Experimentally, Ni2Si (P63/mmc) has a volume of 10.22 Å³/atom (diffraction). We ran OFR2 on hexagonal Ni2Si (P-62m) and found that its atomic volume is 10.6 Å³/atom.